DFT results

body-centered tetragonal ZnO; rev-vdW-DF2; G_VRH 32.26 GPa; aggregate Young's modulus Y (VRH) 89.13 GPa; c11 143.7 GPa; c12 99.00 GPa; c13 113.9 GPa [observed: ZnO (P63mc): Young's modulus = 123.5 GPa (bulk reference value, conventional grain size); ZnO (wurtzite, P63mc): shear modulus = 45.55 GPa (single crystal, 293 K, Hill average from single-crystal constants, ultrasonic pulse)]
monoclinic AlGa₅PAs₅ (Pm, #6); GFN1-xTB (tight binding); G_VRH 28.87 GPa; aggregate Young's modulus Y (VRH) 74.08 GPa; polycrystalline Poisson's ratio ν (Hill average) 0.283; Vickers hardness (empirical model) 4.359 GPa; longitudinal acoustic velocity (polycrystalline average) 4.545 km s⁻¹; isotropic aggregate VS 2.500 km s⁻¹
rhombohedral GaLaB₂O₆ (R3, #146); MACE-MPA-0+D3(BJ) (machine-learned potential); G_VRH 30.51 GPa; aggregate Young's modulus Y (VRH) 83.27 GPa; c11 186.0 GPa; c12 68.92 GPa; c13 70.77 GPa; c33 137.7 GPa
Ta2S5 (Pmmn); PBEsol; G_VRH 10.19 GPa; aggregate Young's modulus Y (VRH) 26.29 GPa; polycrystalline Poisson's ratio ν (Hill average) 0.290; longitudinal acoustic velocity (polycrystalline average) 2.725 km s⁻¹; isotropic aggregate VS 1.481 km s⁻¹
cubic CuIrTi₆ (Pm-3, #200); MACE-MPA-0 (machine-learned potential); G_VRH 39.20 GPa; aggregate Young's modulus Y (VRH) 108.4 GPa; c11 201.8 GPa; c12 130.1 GPa; c44 41.63 GPa
CdZn6Se3Te4 (R3m); PET-MAD-S 1.6 (machine-learned potential); G_VRH 23.91 GPa; aggregate Young's modulus Y (VRH) 61.85 GPa; c11 85.42 GPa; c12 32.32 GPa; c13 28.67 GPa; c33 98.70 GPa
HgPdSi2 (Cmcm); PET-OMat-S (machine-learned potential); G_VRH 9.32 GPa; aggregate Young's modulus Y (VRH) 27.00 GPa; polycrystalline Poisson's ratio ν (Hill average) 0.448; longitudinal acoustic velocity (polycrystalline average) 3.431 km s⁻¹; isotropic aggregate VS 1.051 km s⁻¹; Debye temperature derived from elastic moduli 136.4 K
AuCu3As2 (P-4m2); MACE-MPA-0 (machine-learned potential); G_VRH 13.90 GPa; aggregate Young's modulus Y (VRH) 39.92 GPa; c11 111.3 GPa; c12 100.4 GPa; c13 94.55 GPa; c33 135.3 GPa
PtInPb (Imma); PET-OMat-S (machine-learned potential); G_VRH 24.78 GPa; aggregate Young's modulus Y (VRH) 66.83 GPa; polycrystalline Poisson's ratio ν (Hill average) 0.348; longitudinal acoustic velocity (polycrystalline average) 2.943 km s⁻¹; isotropic aggregate VS 1.419 km s⁻¹; Debye temperature derived from elastic moduli 166.4 K
tetragonal NbAlSr₂O₆ (P4/mmm, #123); SevenNet-0 (machine-learned potential); G_VRH 97.52 GPa; aggregate Young's modulus Y (VRH) 244.4 GPa; c11 320.7 GPa; c12 96.85 GPa; c13 100.1 GPa; c33 257.1 GPa
rutile (TiO₂); PBE; G_VRH 109.0 GPa; aggregate Young's modulus Y (VRH) 278.3 GPa; c11 257.6 GPa; c12 168.9 GPa; c13 147.2 GPa [observed: shear modulus = 111.6 GPa (Hill average of measured elastic constants), Young's modulus = 283 GPa (rutile, ceramic), C11 = 269 GPa, C12 = 176 GPa (rutile, single crystal, 293 K), C13 = 146.6 GPa (rutile, single crystal)]
tetragonal Mo₆TaTi (P4/mmm, #123); SevenNet-l3i5 (machine-learned potential); G_VRH 40.65 GPa; aggregate Young's modulus Y (VRH) 115.0 GPa; c11 281.7 GPa; c12 195.7 GPa; c13 187.9 GPa; c33 299.2 GPa
cubic Ir₄GdMg (F-43m, #216); PET-OMat-S (machine-learned potential); G_VRH 45.37 GPa; aggregate Young's modulus Y (VRH) 126.3 GPa; c11 220.6 GPa; c12 181.5 GPa; c44 78.86 GPa; polycrystalline Poisson's ratio ν (Hill average) 0.392
tetragonal BaKI₂Br (P4/mmm, #123); SevenNet-0 (machine-learned potential); G_VRH 5.14 GPa; aggregate Young's modulus Y (VRH) 14.40 GPa; c11 47.72 GPa; c12 16.50 GPa; c13 12.74 GPa; c33 38.36 GPa
tetragonal ordered In₀.₅Sc₀.₅N (P4/mmm, #123); PBEsol; G_VRH 120.8 GPa; aggregate Young's modulus Y (VRH) 300.1 GPa; c11 381.5 GPa; c12 83.46 GPa; c13 127.1 GPa
hexagonal PbZnNb₄C₂ (P-6m2, #187); MACE-MPA-0 (machine-learned potential); G_VRH 58.54 GPa; aggregate Young's modulus Y (VRH) 153.9 GPa; c11 242.3 GPa; c12 108.8 GPa; c13 91.27 GPa; c33 188.1 GPa
Si (C2/m); PBE; G_VRH 53.71 GPa; aggregate Young's modulus Y (VRH) 131.9 GPa; polycrystalline Poisson's ratio ν (Hill average) 0.228; Vickers hardness (empirical model) 8.111 GPa; longitudinal acoustic velocity (polycrystalline average) 8.345 km s⁻¹ [observed: Si (Fd-3m): shear modulus = 67 GPa (polycrystal, 298 K), Young's modulus = 169 GPa (along cantilever length), longitudinal speed of sound = 8.43 km/s (approximate); Si (cubic, Fd-3m): Knoop hardness = 1150 kgf/mm² (298 K); Si (diamond cubic, Fd-3m): Poisson's ratio = 0.28 (300 K, (100) orientation)]
GeSSe (P3m1); PBE+D3(BJ); G_VRH 23.05 GPa; aggregate Young's modulus Y (VRH) 57.99 GPa; c11 131.2 GPa; c12 42.22 GPa; c13 16.28 GPa; c33 33.85 GPa
hcp Fe (P63/mmc); PET-OMat-S (machine-learned potential); G_VRH 130.1 GPa; aggregate Young's modulus Y (VRH) 322.3 GPa; c11 406.7 GPa; c12 116.3 GPa; c13 101.9 GPa; c33 398.8 GPa [observed: Fe (Im-3m): shear modulus = 82 GPa (polycrystal, electrolytic); Fe (bcc, Im-3m): Young's modulus = 211.4 GPa]
PdPt3Si4 (Pm); PET-OMat-S (machine-learned potential); G_VRH 47.13 GPa; aggregate Young's modulus Y (VRH) 129.2 GPa
orthorhombic Ni₆PtFe (Cmcm, #63); EAM (force field); G_VRH 72.53 GPa; aggregate Young's modulus Y (VRH) 193.0 GPa; polycrystalline Poisson's ratio ν (Hill average) 0.331; longitudinal acoustic velocity (polycrystalline average) 5.048 km s⁻¹; isotropic aggregate VS 2.539 km s⁻¹; Debye temperature derived from elastic moduli 379.7 K
orthorhombic VSi₄C₅ (Imm2, #44); MACE-MPA-0 (machine-learned potential); G_VRH 103.3 GPa; aggregate Young's modulus Y (VRH) 263.3 GPa
In4ClI3 (P3m1); LDA (remark: doubtful); G_VRH 7.38 GPa; aggregate Young's modulus Y (VRH) 19.72 GPa; c11 28.52 GPa; c12 20.24 GPa; c13 11.24 GPa; c33 37.57 GPa
cubic Bi₂Cs (Fd-3m, #227); PET-OMAD-S (machine-learned potential); G_VRH 13.80 GPa; aggregate Young's modulus Y (VRH) 35.85 GPa; c11 50.19 GPa; c12 19.62 GPa; c44 12.88 GPa; polycrystalline Poisson's ratio ν (Hill average) 0.299
CsSrAl7Ge (P4mm); PET-OMat-S (machine-learned potential); G_VRH 13.94 GPa; aggregate Young's modulus Y (VRH) 37.72 GPa; c11 68.52 GPa; c12 22.84 GPa; c13 31.52 GPa; c33 77.37 GPa
tetragonal Al₃NiRu (I4mm, #107); SevenNet-l3i5 (machine-learned potential); G_VRH 41.27 GPa; aggregate Young's modulus Y (VRH) 113.0 GPa; c11 179.6 GPa; c12 133.6 GPa; c13 117.2 GPa; c33 193.3 GPa
rhombohedral HfFe₂PbO₆ (R3, #146); PET-OMat-S (machine-learned potential); G_VRH 52.73 GPa; aggregate Young's modulus Y (VRH) 139.5 GPa; c11 246.9 GPa; c12 120.8 GPa; c13 75.81 GPa; c33 176.2 GPa
zinc-blende GaSb (F-43m); PBEsol; G_VRH 31.14 GPa; aggregate Young's modulus Y (VRH) 77.95 GPa; c11 81.55 GPa; c12 37.72 GPa; c44 39.40 GPa; polycrystalline Poisson's ratio ν (Hill average) 0.252 [observed: shear modulus = 35.4 GPa (zincblende, isotropic polycrystal average), Young's modulus = 76 GPa (sphalerite), C11 = 88.34 GPa (single crystal, 300 K), C12 = 40.4 GPa (cubic, 298 K), C44 = 43.2 GPa (300 K), Poisson's ratio = 0.248 (isotropic average of measured elastic constants)]
monoclinic SnZnO₂ (Pm, #6); BLYP; G_VRH 17.99 GPa; aggregate Young's modulus Y (VRH) 50.12 GPa
cubic Zn₂RuLi (Fm-3m, #225); MACE-MPA-0 (machine-learned potential); G_VRH 32.48 GPa; aggregate Young's modulus Y (VRH) 87.05 GPa; c11 107.0 GPa; c12 82.43 GPa; c44 60.72 GPa; polycrystalline Poisson's ratio ν (Hill average) 0.340
monoclinic ordered MoS₀.₇₅Se₀.₇₅Te₀.₅ (Pm, #6); PET-MAD-S 1.6+D3(BJ) (machine-learned potential); G_VRH 34.71 GPa; aggregate Young's modulus Y (VRH) 82.65 GPa; polycrystalline Poisson's ratio ν (Hill average) 0.191
rhombohedral Mg₂PCl (R3m, #160); PBE+D3(BJ); G_VRH 11.57 GPa; aggregate Young's modulus Y (VRH) 31.24 GPa; c11 77.02 GPa; c12 45.80 GPa; c13 19.17 GPa